isotropic Eliashberg theory in r2SCAN run on Pt1 Te1 (R-3m, #166) finished: isotropic Eliashberg Tc (r2SCAN) = 0.2 K [lab value: superconducting temperature 0.57 K (by resistivity, susceptibility and heat capacity, on single crystals)]
isotropic Eliashberg theory in r2SCAN run on ordered Hf0.2Zr0.8N (I4/m, #87) finished: isotropic Eliashberg Tc (r2SCAN) = 13.0 K
isotropic Eliashberg theory in r2SCAN run on As3 Sn4 (R-3m, #166) finished: isotropic Eliashberg Tc (r2SCAN) = 0.7 K [lab value: superconducting temperature 1.2 K (laitakarite type)]
isotropic Eliashberg theory in r2SCAN run on MgPd2Sb (Fm-3m) finished: isotropic Eliashberg Tc (r2SCAN) = 2.6 K
isotropic Eliashberg theory in r2SCAN run on P7 Ru12 Sc2 (P-6, #174) finished: isotropic Eliashberg Tc (r2SCAN) = 1.0 K
isotropic Eliashberg theory in r2SCAN run on Au1 Pb3 (I-42m, #121) finished: isotropic Eliashberg Tc (r2SCAN) = 4.8 K [lab value: superconducting temperature 4.4 K (tetragonal)]
isotropic Eliashberg theory in r2SCAN run on B2 C1 La1 Pt2 (I4/mmm, #139) finished: isotropic Eliashberg Tc (r2SCAN) = 9.7 K [lab value: superconducting temperature 10.5 K]
isotropic Eliashberg theory in r2SCAN run on LuZnSn (P63/mmc) finished: isotropic Eliashberg Tc (r2SCAN) = 0.0 K
isotropic Eliashberg theory in r2SCAN run on Nb2CAs MAX phase finished: isotropic Eliashberg Tc (r2SCAN) = 1.0 K [lab value: superconducting temperature 2 K (roughly)]
isotropic Eliashberg theory in r2SCAN run on Al1 Zr5 (Cmmm, #65) finished: isotropic Eliashberg Tc (r2SCAN) = 9.9 K
isotropic Eliashberg theory in r2SCAN run on Ho1 Pt7 Si2 (I4/mmm, #139) finished: isotropic Eliashberg Tc (r2SCAN) = 0.0 K
isotropic Eliashberg theory in r2SCAN run on ordered TiGe0.25Si1.75 (I2_12_12_1, #24) finished: isotropic Eliashberg Tc (r2SCAN) = 0.0 K
isotropic Eliashberg theory in r2SCAN run on Bi1 Sc3 Te2 (Immm, #71) finished: isotropic Eliashberg Tc (r2SCAN) = 0.6 K
isotropic Eliashberg theory in r2SCAN run on rock-salt LaO (Fm-3m) finished: isotropic Eliashberg Tc (r2SCAN) = 12.1 K
isotropic Eliashberg theory in r2SCAN run on O7 Sc5 (C2/m, #12) finished: isotropic Eliashberg Tc (r2SCAN) = 0.0 K
isotropic Eliashberg theory in r2SCAN run on Ge2 La1 Mg1 Ni2 (P-3m1, #164) finished: isotropic Eliashberg Tc (r2SCAN) = 6.7 K